First-principles data

PdCu3Au3In5 [P3m1] by GGA-PBEsol => atomic volume 19.3 A^3/atom
ZnPdCo2Sc4 [R-3m, #166], ↑↓↑↓ spin stacking of (0001) planes by GGA-PBEsol => atomic volume 16.1 A^3/atom
NbVZrSb [I4/mmm, #139] by GGA-PBEsol => atomic volume 18.3 A^3/atom
SnCdSTe [P21/m, #11] by GGA-PBEsol => atomic volume 25.1 A^3/atom
C2H2N6O4 [P21/c, #14], under 3 GPa pressure by BEEF-vdW => atomic volume 10.5 A^3/atom; vs measured: C2H2N6O4 (P21/c) at ambient pressure: volume = 11.47 Å³/atom (293 K, diffraction)
Au5W [P-62m, #189], biaxial ε_∥ = +2.4%, (0001) plane by PET-OMAD-S (machine-learned potential) => atomic volume 17.0 A^3/atom
Ti3Te4 [C2/m, #12] by GGA-PBEsol => atomic volume 23.0 A^3/atom
VRu5 [Cmmm] by MACE-MPA-0 (machine-learned potential) => atomic volume 13.9 A^3/atom
Ti2InAl [P4/mmm], -1.6% biaxial strain in the (100) plane by LDA => atomic volume 16.2 A^3/atom
SnVS2Se2 [P-3m1, #164] by rev-vdW-DF2 => atomic volume 21.7 A^3/atom
GaSiTe3 [C2/m] by r2SCAN+D3(BJ) => atomic volume 29.3 A^3/atom
Rb2I3BrF2 [I4mm, #107] by HISS => atomic volume 34.6 A^3/atom
L12 SnNi3 by SevenNet-l3i5 (machine-learned potential) => atomic volume 12.9 A^3/atom; vs measured: volume = 13.03 Å³/atom (diffraction)
Cs2Sr2PAs [P4mm], -2.25% biaxial strain in the (001) plane by GGA-PBEsol => atomic volume 37.6 A^3/atom
Hg2Cd3S3Te2 [R3m] by PET-OMAD-S (machine-learned potential) => atomic volume 28.5 A^3/atom
C15H10O2 [P-1, #2], under 2 GPa pressure by optB86b-vdW => atomic volume 8.3 A^3/atom; vs measured: C15H10O2 (P-1) at ambient pressure: volume = 9.78 Å³/atom (296 K, diffraction)
La4SnSbTe2 [P2/m] by MACE-MPA-0 (machine-learned potential) => atomic volume 35.1 A^3/atom
Zr4CrS4 [I4/m] by optPBE-vdW => atomic volume 19.2 A^3/atom
Sn2Zn2CaBa [Imm2, #44], under 2 GPa pressure by PET-MAD-S 1.6 (machine-learned potential) => atomic volume 27.4 A^3/atom
AuNaI6 [P-1, #2] by PBEsol+U => atomic volume 41.2 A^3/atom
AgCu3V6 [Amm2, #38] by r²SCAN => atomic volume 13.2 A^3/atom
Hg7MgS4Se4 [P3m1, #156], biaxial ε_∥ = -1.2%, (11-20) plane by N12 => atomic volume 26.9 A^3/atom
Hg3CdTe4 [Pmn21, #31], biaxial ε_∥ = -0.75%, (001) plane by PET-OMAD-S (machine-learned potential) => atomic volume 34.2 A^3/atom
nitrosyl fluoride [P212121, #19] by rVV10 (remark: doubtful) => atomic volume 13.5 A^3/atom